CoNi (space group R-3m) by r²SCAN → maximum local magnetic moment 1.96 μ_B, net magnetization 1.39 T, spin polarization ratio at the Fermi energy (absolute value) 73 %, E(lowest non-FM order) − E(FM) 95 meV per magnetic atom [lab value: CoNi (alloy, Fm-3m): ordered moment 1.8 μB (for Co, neutron diffuse scattering), saturation moment per atom 1.235 μB (magnetic induction)]